First-principles data

KLaSn2O6 (space group Imm2) (on the lattice of KLaTi2O6) was studied in evGW0@r2SCAN, where its computed E_gap equals 5.6 eV.
Hf2Ti3Pt (space group R-3m) was studied in WC, where its computed E_gap equals 0.0 eV.
Within PBEsol, Ge2Si (space group P-3m1) (+1.5% (0001) biaxial strain) (remark: doubtful: the gap is so narrow that the bands may be crossed or inverted) is found to have a computed E_gap of 0.1 eV.
Within HSE06, Nb2Ru (space group I4/mmm) is found to have a computed E_gap of 0.0 eV.
ZrTa2W3 (space group P2/m) (fixed TiTa2W3 cell) was studied in r2SCAN+SOC, where its computed E_gap equals 0.0 eV.
Rb2ZnCl4 (space group I4/mmm) was studied in v2-sregTM, where its computed E_gap equals 3.6 eV.
Within HSE06, Ga2PN (space group P4/mmm) (-1.2% (001) biaxial strain) is found to have a computed E_gap of 0.0 eV.
Zr2PtS6 (space group P-3m1) (+2% uniaxial strain along [1-100]) was studied in rVV10, where its computed E_gap equals 0.5 eV.
Sr3ZnN2O (space group P4/mmm) (fixed Ba3ZnN2O cell) was studied in revM06, where its computed E_gap equals 2.6 eV.
Pb3ZnSTe2Se (space group Pm) (+2.4% strain along the [001] axis, no transverse cell relaxation) was studied in GLLB-SC, where its computed E_gap equals 1.7 eV.
Within HSE06, K6B2AsP3 (space group P1) is found to have a computed E_gap of 2.3 eV.
Cs2SnBrI3 (space group Immm) was studied in HSE06, where its computed E_gap equals 1.4 eV.
Within HSE12s+SOC, WO3 (space group Pnma) (remark: doubtful) is found to have a computed E_gap of 1.7 eV. In the lab, WO3 (monoclinic, P21/c) shows a band gap of 2.8 eV.
ZrSc2Fe3Pt6 (space group C2/m) was studied in PBEsol+SOC, where its computed E_gap equals 0.0 eV.
SnHfS2Se2 (space group P3m1) was studied in vdW-DF-cx, where its computed E_gap equals 0.5 eV.
Within r²SCAN, SnHfO3 (space group R3m) is found to have a computed E_gap of 3.2 eV.
Cs2KRbAu4Se4 (space group Imm2) was studied in evGW0@r2SCAN, where its computed E_gap equals 3.3 eV.
HgPSeS2 (space group C2/m) was studied in DD-PBE0, where its computed E_gap equals 1.4 eV.
ZnPb3S3Se (space group R3m) was studied in sX-LDA, where its computed E_gap equals 0.3 eV.
CsZnAs (space group C2/m) (at 4 GPa) was studied in r2SCAN0, where its computed E_gap equals 2.6 eV.
Within HSE06, CdHgS2 (space group P-4m2) (P = 2 GPa) is found to have a computed E_gap of 1.2 eV.
CdZr3N (space group Pmmm) was studied in GAM, where its computed E_gap equals 0.0 eV.
InAl2As3 (space group I-4m2) was studied in HSE06, where its computed E_gap equals 1.9 eV.
Within WC, MoNi2Al (space group P4/mmm) ([110], [001] shear strain component = +1.5%) is found to have a computed E_gap of 0.0 eV.
Within DD-RSH-CAM, CdZnSe2 (space group R3m) (+2% (0001) biaxial strain) is found to have a computed E_gap of 1.9 eV. In experiments on unstrained CdZnSe2 (alloy, F-43m), the band gap is 2.1 eV (experimental value quoted from Adachi's 2009 compilation).
NaAlPb2O6 (space group R3) was studied in r2SCAN+rVV10, where its computed E_gap equals 1.0 eV.
InGa3N4 (space group Pm) was studied in evGW0@r2SCAN, where its computed E_gap equals 2.3 eV. Measurements on InGa3N4 (alloy, P63mc) find a band gap of 2.55 eV (film, 105 nm, 295 K, optical transmission).
Within r2SCAN+D3(BJ), PtV2S4Se2 (space group C2/m) (on the lattice of PtNb2S4Se2) is found to have a computed E_gap of 0.0 eV.
HfNb2C3 (space group P-3m1) was studied in HISS+SOC, where its computed E_gap equals 0.0 eV.
ZrRhCoAl (space group F-43m) was studied in HSE06 (remark: not the ground state), where its computed E_gap equals 0.0 eV.
PbB2ZrS3O3 (space group P1) was studied in HSE06, where its computed E_gap equals 3.3 eV.
CsGaCdBr6 (space group P312) (fixed CsScCdBr6 cell) was studied in DD-r2SCANH, where its computed E_gap equals 5.3 eV.